trigonal Hf2Ni3CuAl2 (P3m1, #156), pressure: 9 GPa by r2SCAN => cell parameter a 4.016 Å, unit-cell edge length c 7.817 Å, theoretical density 9.894 g/cm3, mean NN distance 2.451 Å, shortest Al–neighbor distance in the first coordination shell 2.378 Å, maximum distance from Al to its first-shell neighbors 2.444 Å
Mg2CdSnSe4 (Pmm2) by r2SCAN => cell parameter a 3.989 Å, b-axis length 5.711 Å, unit-cell edge length c 8.062 Å, theoretical density 5.386 g/cm3, mean NN distance 2.769 Å
orthorhombic Sr9Cd4Bi9 (Pbam, #55), +2% (010) biaxial strain by r2SCAN => cell parameter a 13.62 Å, b-axis length 23.22 Å, unit-cell edge length c 5.010 Å, theoretical density 6.536 g/cm3, mean NN distance 3.173 Å, shortest Cd–neighbor distance in the first coordination shell 2.922 Å; vs measured: unstrained Sr9Cd4Bi9 (Ca9Mn4Bi9 type, Pbam): density 6.8 g/cm³ (X-ray diffraction)
SrMnIrAs2 (F222), -0.8% uniaxial strain along [001] by PBEsol => cell parameter a 5.610 Å, b-axis length 5.613 Å, unit-cell edge length c 12.18 Å, theoretical density 8.389 g/cm3, mean NN distance 2.597 Å, shortest Ir–neighbor distance in the first coordination shell 2.435 Å
orthorhombic AgPSe (Pnma, #62), +0.8% (001) biaxial strain by r2SCAN => cell parameter a 12.51 Å, b-axis length 3.681 Å, unit-cell edge length c 5.961 Å, theoretical density 5.270 g/cm3, mean NN distance 2.293 Å, shortest P–neighbor distance in the first coordination shell 2.238 Å
orthorhombic Ti2Pd3NiGe3 (Amm2, #38), +3% (001) biaxial strain by r2SCAN => cell parameter a 3.817 Å, b-axis length 11.63 Å, unit-cell edge length c 6.333 Å, theoretical density 8.170 g/cm3, mean NN distance 2.514 Å, shortest Ge–neighbor distance in the first coordination shell 2.441 Å
triclinic C30H32N2O2 (P-1, #2), pressure: 1 GPa by r²SCAN+D3(BJ) => cell parameter a 7.257 Å, unit-cell edge length c 9.699 Å, theoretical density 1.445 g/cm3, mean NN distance 1.149 Å, shortest H–neighbor distance in the first coordination shell 1.079 Å, maximum distance from H to its first-shell neighbors 1.094 Å
trigonal mercury selenide (P3_221, #154) by HSE06 => cell parameter a 4.524 Å, unit-cell edge length c 9.929 Å, theoretical density 7.914 g/cm3, mean NN distance 2.494 Å, shortest Hg–neighbor distance in the first coordination shell 2.494 Å, maximum distance from Hg to its first-shell neighbors 2.494 Å; vs measured: HgSe (tiemannite, F-43m): density 8.239 g/cm³ (calculated from X-ray cell)
Mn3Pt7 (C2/m), -2% uniaxial strain along [010] by r2SCAN => cell parameter a 14.33 Å, b-axis length 3.850 Å, unit-cell edge length c 5.552 Å, theoretical density 16.98 g/cm3, mean NN distance 2.717 Å, shortest Pt–neighbor distance in the first coordination shell 2.701 Å
trigonal Li14P2N6O3 (P-3, #147), +1.2% (0001) biaxial strain by r2SCAN => cell parameter a 5.693 Å, unit-cell edge length c 7.896 Å, theoretical density 2.182 g/cm3, mean NN distance 1.861 Å, shortest O–neighbor distance in the first coordination shell 1.749 Å, maximum distance from O to its first-shell neighbors 2.015 Å; vs measured: unstrained Li14P2N6O3 (P-3): a = 5.688, c = 8.085 Å (powder X-ray diffraction)
tetragonal Pt4Ag2InGa (P4/mmm, #123), -1% (001) biaxial strain by r2SCAN => cell parameter a 2.915 Å, unit-cell edge length c 30.20 Å, theoretical density 15.28 g/cm3, mean NN distance 2.749 Å, shortest Ag–neighbor distance in the first coordination shell 2.876 Å, maximum distance from Ag to its first-shell neighbors 2.915 Å
trigonal HfTi2Te6 (P-31m, #162), -1.2% (0001) biaxial strain by r²SCAN+D3(BJ) => cell parameter a 6.588 Å, unit-cell edge length c 6.651 Å, theoretical density 6.906 g/cm3, mean NN distance 2.780 Å, shortest Hf–neighbor distance in the first coordination shell 2.836 Å, maximum distance from Hf to its first-shell neighbors 2.836 Å
Ga2TaSbO8 (Cmmm) by HSE06 => cell parameter a 6.420 Å, b-axis length 6.636 Å, unit-cell edge length c 6.109 Å, theoretical density 7.274 g/cm3, mean NN distance 1.972 Å, shortest Ga–neighbor distance in the first coordination shell 1.971 Å
monoclinic ordered PdTe0.5Se1.5 (Pc, #7), -1.5% (010) biaxial strain by rev-vdW-DF2 => cell parameter a 6.257 Å, b-axis length 6.433 Å, unit-cell edge length c 6.271 Å, theoretical density 7.598 g/cm3, mean NN distance 2.567 Å, shortest Te–neighbor distance in the first coordination shell 2.661 Å
Cu2SiSe3 (P21/c) by PBEsol => cell parameter a 6.338 Å, b-axis length 6.421 Å, unit-cell edge length c 13.38 Å, theoretical density 5.404 g/cm3, mean NN distance 2.329 Å, conventional unit cell angle β 117.7 °; vs measured: Cu2SiSe3 (β, monoclinic, Cc): density 5.237 g/cm³ (X-ray density)
triclinic Li2HPS4 (P1, #1), uniaxial [100] strain of -2% by HSE06 (remark: doubtful: two programs disagree under PBEsol) => cell parameter a 5.278 Å, b-axis length 5.520 Å, shortest H–neighbor distance in the first coordination shell 1.349 Å, maximum distance from H to its first-shell neighbors 1.349 Å
MnCoNi2Al4 (P4/mmm) by PBEsol => cell parameter a 4.063 Å, unit-cell edge length c 5.648 Å, theoretical density 6.042 g/cm3, mean NN distance 2.463 Å
tetragonal VPt3Zn2 (P4/mmm, #123), +1.6% (001) biaxial strain by r2SCAN => cell parameter a 2.830 Å, unit-cell edge length c 10.76 Å, theoretical density 14.78 g/cm3, mean NN distance 2.672 Å, shortest Pt–neighbor distance in the first coordination shell 2.663 Å, maximum distance from Pt to its first-shell neighbors 2.830 Å
orthorhombic TaNi2B4 (Immm, #71), pressure: 3 GPa by r2SCAN => cell parameter a 3.018 Å, b-axis length 3.169 Å, unit-cell edge length c 12.42 Å, theoretical density 9.550 g/cm3, mean NN distance 1.931 Å, shortest B–neighbor distance in the first coordination shell 1.758 Å
tetragonal TaVP2O10 (P4mm, #99), pressure: 4 GPa by HSE06 => cell parameter a 6.243 Å, unit-cell edge length c 4.040 Å, theoretical density 4.787 g/cm3, mean NN distance 1.563 Å, shortest O–neighbor distance in the first coordination shell 1.509 Å, maximum distance from O to its first-shell neighbors 1.796 Å
trigonal ordered Zr0.75Ti0.25As (P3m1, #156), pressure: 2.5 GPa by r2SCAN => cell parameter a 3.760 Å, unit-cell edge length c 12.62 Å, theoretical density 6.679 g/cm3, mean NN distance 2.641 Å, shortest As–neighbor distance in the first coordination shell 2.532 Å, maximum distance from As to its first-shell neighbors 2.771 Å
Au8AgSn2 (C2/m), -1% uniaxial strain along [100] by PBEsol => cell parameter a 15.12 Å, b-axis length 4.166 Å, unit-cell edge length c 6.581 Å, theoretical density 15.91 g/cm3, mean NN distance 2.873 Å, shortest Ag–neighbor distance in the first coordination shell 2.880 Å
BaTeWO6 (P3) by r2SCAN => cell parameter a 5.661 Å, unit-cell edge length c 5.283 Å, theoretical density 6.171 g/cm3
tetragonal La2Ir4GeSi3 (P-4m2, #115), -3.6% (001) biaxial strain by r2SCAN => cell parameter a 4.076 Å, unit-cell edge length c 10.38 Å, theoretical density 11.59 g/cm3, mean NN distance 2.578 Å, shortest Si–neighbor distance in the first coordination shell 2.416 Å, maximum distance from Si to its first-shell neighbors 2.485 Å
LuBiO4 (P21/c), -1% uniaxial strain along [001] by HSE06 => cell parameter a 7.708 Å, b-axis length 5.383 Å, unit-cell edge length c 7.587 Å, theoretical density 9.520 g/cm3, mean NN distance 2.086 Å, shortest Bi–neighbor distance in the first coordination shell 2.037 Å
hexagonal FeN3O3Br (P6_3mc, #186) by HSE06+D3 => cell parameter a 7.370 Å, unit-cell edge length c 6.253 Å, theoretical density 2.549 g/cm3, mean NN distance 1.365 Å
tetragonal Sc4FeCo (P4/mmm, #123) by PBEsol => cell parameter a 3.084 Å, unit-cell edge length c 11.46 Å, theoretical density 4.488 g/cm3, mean NN distance 2.641 Å
orthorhombic Lu4AsTe3 (Cmmm, #65) by r2SCAN => cell parameter a 8.508 Å, b-axis length 11.94 Å, unit-cell edge length c 4.168 Å, theoretical density 9.079 g/cm3, mean NN distance 2.872 Å, shortest Te–neighbor distance in the first coordination shell 2.987 Å
Ti2Ru4Ni2Al3Si (I4mm), -1% biaxial strain in the (001) plane by r2SCAN => cell parameter a 4.227 Å, unit-cell edge length c 17.39 Å, theoretical density 7.763 g/cm3, mean NN distance 2.527 Å, shortest Al–neighbor distance in the first coordination shell 2.516 Å, maximum distance from Al to its first-shell neighbors 3.021 Å
cubic NbMo15 (Pm-3m, #221) by r2SCAN => cell parameter a 6.316 Å, theoretical density 10.10 g/cm3, mean NN distance 2.728 Å
monoclinic Mg3SnSi2O8 (C2/m, #12) by HSE06 => cell parameter a 11.78 Å, b-axis length 5.825 Å, unit-cell edge length c 4.952 Å, theoretical density 3.689 g/cm3, mean NN distance 1.779 Å, conventional unit cell angle β 95.15 °
ε-molybdenum trioxide, uniaxial [100] strain of -1.5% by r²SCAN+rVV10 => cell parameter a 3.844 Å, b-axis length 3.696 Å, unit-cell edge length c 7.079 Å, theoretical density 4.889 g/cm3, mean NN distance 1.761 Å, shortest Mo–neighbor distance in the first coordination shell 1.673 Å; vs measured: MoO3 (P21/m): a = 3.954, b = 3.687, c = 7.095 Å (on the paper's own axes); unstrained MoO3 (Pnma): density 4.7 g/cm³ (given as relative density)